Simulation summary

DFT (LDA) gives Ta₂Zr₂CN₃ (P4/mmm, No. 123) (at 8 GPa) a density of states within about 0.2 eV of the Fermi level of 0.353 states/eV per atom. PET-OMat-S (machine-learned potential) gives ordered Mg₀.₇₅Hg₀.₂₅Se₀.₂₅Te₀.₇₅ (R3m, No. 160) a lowest optical phonon at the zone centre (negative if imaginary) of 21.53 cm⁻¹. DFT (LDA) gives GeBr4 (P-43m) a volume of 32 Å³ per atom. Experimentally, GeBr4 (P21/c) has a volume of 34.68 Å³/atom (93 K, diffraction). PET-OMAD-S (machine-learned potential) gives CuAu-ordered InGaP2 (P-4m2) (remark: without LO-TO splitting) a highest zone-center phonon frequency of 330 cm⁻¹. Measurements on InGaP2 (alloy, F-43m) find a highest zone-centre phonon of 372 cm⁻¹ (infrared transmission). DFT-PBEsol predicts that MoCrO₆ (Amm2, No. 38) ((001)-plane biaxial strain: -0.75%) has a computed band gap of 1.5 eV. PBE+U predicts that Gd4CoAl (F-43m) has a net magnetic moment of 4.9 μB per atom. DFT-PBE predicts that Hf3VCN3 (I4mm) (on the lattice of Hf3ZrCN3) has a mean distance to the nearest neighbour of 2.223 Å and a mean distance from the V site to its 6 nearest neighbours of 2.307 Å. PET-OMat-S (machine-learned potential) predicts that Fe₃AlGe (Pm3̄m, No. 221) (remark: without LO-TO splitting) has a highest zone-center phonon frequency of 476 cm⁻¹. PBE+D3(BJ) predicts that Zr2TiSnTe8 (P2/m) (+3% uniaxial strain along [100]) has a volume of 29 Å³ per atom. HSE06@PBE predicts that ordered Ba₀.₈₇₅Ca₀.₁₂₅ZrO₃ (Pm3̄m, No. 221) has a computed smallest direct gap of 5.006 eV. DFT (LDA) predicts that Pt₂Hg₃Sn (R3m, No. 160) has a computed band gap of 0.0 eV. DFT-PBEsol gives In₆AlP₅As₂ (R3m, No. 160) a hole mass (harmonic mean over directions) of 0.105 m_e. DFT-PBEsol predicts that ordered HfSn₀.₅Si₀.₅O₄ (I4̄m2, No. 119) has a mean electron effective mass of 0.53 electron masses. DFT-r2SCAN predicts that ordered Mg₀.₂Zn₀.₈O (R3m, No. 160) ((0001)-plane biaxial strain: +0.5%) has a mean electron effective mass of 0.22 electron masses. DFT-PBE predicts that cubic germanium monotelluride (Fm3̄m, No. 225) has a volume of 27 Å³ per atom. When GeTe (Fm-3m) is measured, the volume is 27.16 Å³/atom (diffraction). r2SCAN+rVV10 predicts that tungsten dioxide (R3m, No. 160) has a volume of 11 Å³ per atom. In the lab, WO2 (P21/c) shows a volume of 11.09 Å³/atom (diffraction). SevenNet-l3i5+D3(BJ) (machine-learned potential) gives MgCd₃Zn₂Te₆ (P3m1, No. 156) ((0001)-plane biaxial strain: -1%) an energy relative to the unstrained cell of 1.465 meV/atom and a mean in-plane stress, positive in tension of -0.736 GPa. DFT-PBEsol gives Sr2SnZrO6 (Pmm2) (at 8 GPa) a mean electron effective mass of 0.33 electron masses. HSE06@PBE predicts that InGa₃Al₂N₆ (P4̄m2, No. 115) ((110)-plane biaxial strain: -0.75%) has a computed band gap of 2.5 eV. DFT (LDA) gives GeSi3O8 (Pmmm) a volume of 8 Å³ per atom. DFT-PBEsol predicts that ordered Mg₀.₂₅Zn₀.₇₅S₀.₅Se₀.₅ (P3m1, No. 156) (at 2 GPa) has a mean electron effective mass of 0.15 electron masses. PET-OMat-S (machine-learned potential) predicts that antiperovskite Co₃SnC ((001)-plane biaxial strain: -1.2%) has an energy relative to the unstrained cell of 3.483 meV/atom and a mean in-plane stress, positive in tension of -4.171 GPa. DFT-PBE predicts that TiW5 (Cmmm) (at 3 GPa) has a volume of 16 Å³ per atom. DFT-PBE predicts that Sr2TiMnO6 (Fm-3m) (remark: not the ground state) has a largest spin moment on one atom of 2.469 μB. SevenNet-l3i5 (machine-learned potential) predicts that LaAu (Cmcm, No. 63) has a volume of 28 Å³ per atom. DFT-PBE gives Sr₂HfSnO₆ (C2/m, No. 12) (biaxially strained by +2% in the (001) plane, cell otherwise fixed) a computed band gap of 3.4 eV. PET-OMAD-S (machine-learned potential) gives In₃AlN₃Sb (Pmm2, No. 25) a volume of 18 Å³ per atom. DFT-PBE predicts that In₂GaAs₂Sb (Imm2, No. 44) ((001)-plane biaxial strain: +1.5%) has a lattice constant a of 4.437 Å, a lattice constant b of 4.460 Å, a lattice constant c of 18.33 Å, a density of 5.228 g/cm³, a mean distance to the nearest neighbour of 2.659 Å and a shortest distance from As to its first shell of neighbours of 2.589 Å. DFT-PBEsol gives YLuSi2O7 (C2/m) (-1.5% biaxial strain in the (100) plane, other dimensions held) a computed smallest direct gap of 4.831 eV. SevenNet-l3i5 (machine-learned potential) predicts that Cu₆SbSn (P4/mmm, No. 123) has a lowest optical phonon at the zone centre (negative if imaginary) of 60.52 cm⁻¹. r2SCAN+SOC predicts that MgCd₅Se₃Te₃ (P3m1, No. 156) has a mean electron effective mass of 0.12 electron masses. HSE03 predicts that a 2D form of ordered PbS₀.₅Se₀.₅ (remark: doubtful) has an ionization potential of 4.6 eV.